Computed values

Task: estimate the HSE06 hybrid DFT result for a (001)-oriented surface of Pb5Se4Te in Immm, orthorhombic (t_film = 10.9 Å).
Answer: calculated smallest direct gap 0.476 eV

Q: What does HSE03 give for a (010)-oriented surface of R-niobium pentoxide (t_film = 7.6 Å)?
A: The calculated smallest direct gap is 4.259 eV.
When bulk Nb2O5 (orthorhombic T-phase, Pbam) is measured, the band gap is 3.42 eV (powder, UV-vis spectroscopy).